Computed values

Hf4SnSe6Te4 (P3m1) by r2SCAN+rVV10 → cell volume per atom 27.8 Å3/atom
BaCaMg4As4 (Cmmm, #65) by r2SCAN meta-GGA → cell volume per atom 24.6 Å3/atom
MgGe2Sn2O5 (Cm) by HSE06 hybrid DFT (remark: doubtful: the cell's symmetry or starting geometry may have kept it from a lower structure) → hole effective mass mh* harmonically averaged over directions 1.413 m₀
RbCO (I4/mmm, #139) by r2SCAN meta-GGA (remark: doubtful) → hole effective mass mh* harmonically averaged over directions 2.766 m₀
BaMg2Ag4 (I4/mmm) by BEEF-vdW (remark: doubtful: it includes the strain energy of another functional's geometry) → heat of formation -0.21 eV atom⁻¹
Fr2NaLiSe2 (P-4m2), +1.5% uniaxial strain along [100] by HSE06 hybrid DFT → cell volume per atom 33.1 Å3/atom
beta-MoB (Cmcm) by r2SCAN meta-GGA → maximum distance from B to its first-shell neighbors 1.847 Å
Ge5Si2 (R3m, #160), at 3 GPa by LAK → hole effective mass mh* harmonically averaged over directions 0.147 m₀
BaAg2CuF8 (I-4), at 15 GPa by r2SCAN meta-GGA (remark: doubtful: two programs disagree under PBEsol) → shortest F–neighbor distance in the first coordination shell 1.883 Å, maximum distance from F to its first-shell neighbors 1.921 Å
V2RhCo (P4/mmm) by HSE06 hybrid DFT → calculated band-gap energy 0.00 eV
Pb2MgZnSe4 (Pmmm, #47) by r2SCAN meta-GGA → unit-cell parameter a 4.148 Å, b-axis lattice constant 5.843 Å, lattice parameter c 8.296 Å, density 6.772 g/cm3, average nearest-neighbor distance 2.917 Å
HgZnSeTe (Pmm2, #25) by HSE06 hybrid DFT → calculated band-gap energy 0.68 eV
SnSe (P21/m), -2% uniaxial strain along [100] by rVV10 → maximum distance from Sn to its first-shell neighbors 2.983 Å, avg. transverse strain εT 0.574 %
Ca4AgGeN2 (Amm2, #38) by MACE-MPA-0 (machine-learned potential) (remark: without LO-TO splitting) → highest Γ-point phonon frequency 408 cm⁻¹
Hf3Mo4N7 (C2/m, #12) by r2SCAN+SOC (remark: doubtful: it includes the strain energy of another functional's geometry) → heat of formation -0.99 eV atom⁻¹
YSc3O6 (R-3) by r2SCAN0 → strong-absorption onset (α = 10 μm⁻¹) 7.305 eV, power reflection coefficient at 589 nm 9.209 %, 589 nm refractive index 1.871, k at 589 nm 0.000, 193 nm refractive index 2.223, k at 193 nm 0.000
SrMgAg2In2 (P-3m1, #164), biaxially strained by +1% in the (0001) plane by GGA-PBEsol (remark: doubtful) → elastic strain energy 1.973 meV/atom
TiSn3S6Se2 (C2, #5) by GGA-PBEsol → cell volume per atom 23.1 Å3/atom
MgAsP (C222, #21), shear strain of +0.75% between the [001] and [010] directions by HSE06 hybrid DFT → average nearest-neighbor distance 2.380 Å, shortest P–neighbor distance in the first coordination shell 2.202 Å, maximum distance from P to its first-shell neighbors 2.613 Å
Fe3Pt2 (P63/mmc, #194) by vdW-DF-C09 → calculated band-gap energy 0.00 eV
In3AlN2Sb2 (Cm) by PET-MAD-S 1.6 (machine-learned potential) → cell volume per atom 22.1 Å3/atom
sulfur (S) (P3221, #154) by rev-vdW-DF2 (remark: doubtful: it relaxed to a cell whose proportions differ from the given one's by over 8%) → cell volume per atom 23.4 Å3/atom; vs experiment: S (Fddd): volume = 25.32 Å³/atom (diffraction)
LiCdInSe3 (Cm), +1% biaxial strain in the (010) plane by rSCAN → calculated min. direct gap 1.444 eV
Ta2Re2STe7 (P3m1, #156) by GGA-PBEsol → calculated band-gap energy 0.00 eV